- Ga5InN6 [P3m1], +1% biaxial strain in the (0001) plane, other dimensions held: PET-MAD-S 1.6 (machine-learned potential) strain energy Es 3.221 meV atom⁻¹, mean in-plane stress (negative in compression) 4.161 GPa
- TaInSn2O6 [P4/mmm]: DFT-PBEsol volume per atom 13.7 Å3/atom
- CdI2-type MgI2, -1% biaxial strain parallel to (0001): PBE+D3(BJ) perpendicular strain ε⊥ along the (0001) normal 0.553 %
- YGaIn2N4 [Pm], uniaxial [001] strain of +2%, laterally clamped: DFT (LDA) directional harmonic mean hole mass ⟨1/mh*⟩⁻¹ 1.905 m0
- ReTaS4, 2D sheet: DFT-PBE ionisation energy 5.70 eV
- NbRuO4 [Cmmm], +6.75% shear, axes [100] and [001]: DFT-PBE average DOS within approximately ±0.2 eV of the Fermi level 0.576 states/eV per atom, spin polarisation of the electronic states near the Fermi level -43.64 %, maximum site-projected spin moment 0.795 μB, strain energy Es 17.62 meV atom⁻¹, stress in shear 7.273 GPa
- Bi2S3, sheet: HSE06@PBE ionisation energy 6.37 eV
- AlYO3 [R-3c], +3% biaxial strain parallel to (0001): DFT-PBE volume per atom 10.8 Å3/atom [experiment: unstrained AlYO3 (P63/mmc): volume 12.34 Å³/atom (diffraction)]